Calculated properties

Compound	Space group	Case	experiment	Functional	Volume per atom [Å³/atom]
HfSnS2Se2	P-3m1	-	-	r2SCAN+D3(BJ)	23.9
PdCuAsS	P4/nmm	-	-	MACE-MPA-0 (machine-learned potential)	21.4
CuO	F-43m	-2.4% uniaxial strain along [110]	unstrained CuO (C2/c): volume = 10.13 Å³/atom (diffraction)	LDA	10.6
Cd2SeTe	I-42d	-	-	SevenNet-0+D3(BJ) (machine-learned potential)	31.5
Cd2HgSeTe2	Cm	-	-	HSE	33.2
NbV3CN3	P3m1	-	-	PET-OMat-S (machine-learned potential)	9.4
Si2GeAl	Cm	-	-	GGA-PBEsol	16.6
NaSr2CsCl6	R3	-	-	r²SCAN	33.1
Sr2PtPd3	R-3m	-	-	r2SCAN+SOC	20.1
rock-salt GaTe	Fm-3m	-	GaTe (C2/m): volume = 29.94 Å³/atom (diffraction)	LDA	23.7
LaYCdZn	P4mm	-	-	GGA-PBEsol	25.0
Ti2Ag3	C2/m	-	-	r²SCAN	17.2
Ga2SiGeTe2	Cm	-	-	r2SCAN+rVV10	27.1
RuAl7	P-1	-	-	PET-OMAD-S (machine-learned potential)	15.0
smithsonite (ZnCO3)	R-3c	at 4.5 GPa	ZnCO3 (R-3c) at ambient pressure: volume = 9.39 Å³/atom (diffraction)	r²SCAN	9.0
Zn8SeTe7	P3m1	-1% biaxial strain in the (10-10) plane	-	r²SCAN	27.5
LaPdTe	P-6m2	-	-	AM05+SOC	24.4
SnCdSeTe	Pmn21	-	-	rVV10	28.9
CuAg7Ge	Imm2	-	-	r²SCAN	16.7
SrTiNiAs2	I-4m2	-	-	GGA-PBEsol	19.5
Cd2SiS4	I-42m	-	-	r2SCAN+SOC	24.8
Pb7Si3	R3m	-	-	HSE	34.2
GaAl2BAs4	Pm	-	-	HSE	20.4
Nb4CN	P-3m1	-	-	vdW-DF-C09	13.7